DFT results

Q: What does r2SCAN meta-GGA give for WGaF6 [F-43m, cubic]?
A: The density is 4.206 g/cm³, the mean distance to the nearest neighbour is 2.028 Å and the mean distance from the F site to its first shell of neighbours is 1.896 Å.

Task: estimate the r2SCAN meta-GGA result for Sb3Se2S2 [C2/m, monoclinic].
Answer: density 4.761 g/cm³, mean distance to the nearest neighbour 2.664 Å, lattice constant a 16.51 Å, lattice constant b 3.885 Å, lattice constant c 7.039 Å and β of the conventional cell 114.8 °

Experiment gives unstrained HfSiO4 (hafnon, zircon type, I41/amd) a density of 7 g/cm³.
Task: estimate the r2SCAN meta-GGA result for HfSiO4 [F-43m, cubic] (+1.2% uniaxial strain along [110]).
Answer: density 3.256 g/cm³, mean distance to the nearest neighbour 1.671 Å, shortest distance from Hf to its first shell of neighbours 1.929 Å, longest distance from Hf to its first shell of neighbours 1.936 Å and mean transverse strain -0.487 %

Task: estimate the r2SCAN meta-GGA result for RuPd3Ir2Si3 [Imm2, orthorhombic].
Answer: density 11.65 g/cm³, mean distance to the nearest neighbour 2.407 Å, lattice constant a 7.451 Å, lattice constant b 10.79 Å and lattice constant c 6.310 Å

As measured, CO2 (cubic, Pa-3) has a density of 1.56 g/cm³ (194 K).
Task: estimate the r2SCAN meta-GGA result for CO2 [Fm-3m, cubic].
Answer: density 3.296 g/cm³, mean distance to the nearest neighbour 1.931 Å, lattice constant a 4.460 Å and shortest distance from C to another atom 1.931 Å

Q: What does r2SCAN meta-GGA give for Au2Ga2C3 [R3m]?
A: The density is 9.487 g/cm³, the mean distance to the nearest neighbour is 2.024 Å, the lattice constant a is 3.438 Å, the lattice constant c is 29.21 Å and the mean distance from the Ga site to its first shell of neighbours is 2.129 Å.

Q: What does r2SCAN meta-GGA give for ZrTaAg8 [Cmmm, orthorhombic]?
A: The density is 10.62 g/cm³, the mean distance to the nearest neighbour is 2.898 Å, the lattice constant a is 4.110 Å, the lattice constant b is 21.14 Å, the lattice constant c is 4.086 Å and the mean distance from the Ag site to its 12 nearest neighbours is 2.921 Å.

Q: What does DFT (PBEsol) give for Na2LiSbS4 [I-4]?
A: The density is 2.685 g/cm³, the mean distance to the nearest neighbour is 2.510 Å, the lattice constant a is 6.880 Å and the mean distance from the S site to its 2 nearest neighbours is 2.381 Å.

Task: estimate the r2SCAN meta-GGA result for TaNbZn6 [P4/mmm, tetragonal].
Answer: density 9.369 g/cm³, mean distance to the nearest neighbour 2.752 Å, lattice constant a 3.895 Å, lattice constant c 7.784 Å and mean distance from the Ta site to its 12 nearest neighbours 2.752 Å

Q: What does HSE06 hybrid DFT give for Zr5SnN8 [F-43m]?
A: The density is 6.067 g/cm³, the mean distance to the nearest neighbour is 2.123 Å, the lattice constant a is 9.094 Å and the mean distance from the Zr site to its first shell of neighbours is 2.189 Å.

Q: What does DFT (PBEsol) give for CaCu2SiSe3Te [Cm, monoclinic] (Cm order with 44% unlike pairs)?
A: The density is 4.954 g/cm³, the mean distance to the nearest neighbour is 2.406 Å, the lattice constant a is 10.08 Å, the lattice constant b is 8.950 Å, the lattice constant c is 8.323 Å and the β of the conventional cell is 92.09 °.

Q: What does r2SCAN meta-GGA give for MgZn2S3 [P-3m1, trigonal]?
A: The density is 4.173 g/cm³, the mean distance to the nearest neighbour is 2.549 Å, the lattice constant a is 3.613 Å, the lattice constant c is 17.69 Å and the mean distance from the S site to its 6 nearest neighbours is 2.554 Å.

Q: What does DFT (PBEsol) give for ScPd2Co [P4/mmm, tetragonal]?
A: The density is 9.103 g/cm³, the mean distance to the nearest neighbour is 2.720 Å, the lattice constant a is 3.908 Å, the lattice constant c is 3.783 Å and the mean distance from the Sc site to its 12 nearest neighbours is 2.734 Å.

Q: What does r²SCAN+rVV10 give for Mn2GeI6 [C2/m, monoclinic]?
A: The density is 5.080 g/cm³, the mean distance to the nearest neighbour is 2.911 Å, the lattice constant a is 18.22 Å, the lattice constant b is 4.150 Å, the lattice constant c is 8.403 Å and the β of the conventional cell is 103.8 °.

Q: What does r2SCAN meta-GGA give for Sr2ZrTaO6 [Fm-3m, cubic] (-0.5% uniaxial strain along [110])?
A: The density is 6.609 g/cm³, the mean distance to the nearest neighbour is 2.183 Å, the shortest distance from Ta to its first shell of neighbours is 1.998 Å, the longest distance from Ta to its first shell of neighbours is 2.001 Å and the mean transverse strain is 0.164 %.

Task: estimate the r2SCAN meta-GGA result for Cu3NbS4 [I-42m, tetragonal].
Answer: density 4.579 g/cm³, mean distance to the nearest neighbour 2.292 Å, lattice constant a 5.319 Å, lattice constant c 10.56 Å and mean distance from the S site to its 4 nearest neighbours 2.297 Å

Task: estimate the r2SCAN meta-GGA result for TiPdNi4 [F-43m, cubic] (-1.2% uniaxial strain along [001]).
Answer: density 9.049 g/cm³, mean distance to the nearest neighbour 2.449 Å, shortest distance from Ti to its first shell of neighbours 2.708 Å, longest distance from Ti to its first shell of neighbours 2.852 Å and mean transverse strain 0.382 %

Q: What does rVV10 give for SbSeCl [Pm, monoclinic]?
A: The density is 4.356 g/cm³ and the mean distance to the nearest neighbour is 2.690 Å.

In experiments on MnRuP (P-62m), a = 6.257, c = 3.523 Å (hexagonal Fe2P-type, 300 K, synchrotron powder XRD).
Q: What does r2SCAN meta-GGA give for MnRuP [P-62m, hexagonal] (remark: not the ground state)?
A: The density is 7.750 g/cm³, the mean distance to the nearest neighbour is 2.428 Å, the lattice constant a is 6.295 Å, the lattice constant c is 3.502 Å and the mean distance from the Ru site to its 4 nearest neighbours is 2.380 Å.

Task: estimate the r²SCAN+D3(BJ) result for TaMo3SSe7 [Pm, monoclinic].
Answer: density 7.108 g/cm³, mean distance to the nearest neighbour 2.508 Å, lattice constant a 5.766 Å, lattice constant b 3.325 Å, lattice constant c 12.84 Å and β of the conventional cell 90.03 °

Q: What does r2SCAN meta-GGA give for Hf3Ni4Zn2 [C2/m, monoclinic]?
A: The density is 11.23 g/cm³, the mean distance to the nearest neighbour is 2.503 Å, the lattice constant a is 7.794 Å, the lattice constant b is 4.406 Å, the lattice constant c is 7.894 Å and the β of the conventional cell is 100.6 °.

Task: estimate the DFT (PBEsol) result for Ni4GaGe3 [R3].
Answer: density 8.704 g/cm³, mean distance to the nearest neighbour 2.398 Å, lattice constant a 6.508 Å, lattice constant c 8.150 Å and mean distance from the Ni site to its 13 nearest neighbours 2.653 Å

Task: estimate the HSE06 hybrid DFT result for La2ScFeO6 [P-6m2, hexagonal].
Answer: density 4.385 g/cm³, mean distance to the nearest neighbour 2.185 Å, lattice constant a 5.906 Å, lattice constant c 5.949 Å and mean distance from the Fe site to its 6 nearest neighbours 2.131 Å

Q: What does DFT (PBEsol) give for W2Fe3Sb [P6_3/mmc, hexagonal]?
A: The density is 13.56 g/cm³, the mean distance to the nearest neighbour is 2.461 Å, the lattice constant a is 4.863 Å, the lattice constant c is 7.852 Å and the mean distance from the Sb site to its 6 nearest neighbours is 2.480 Å.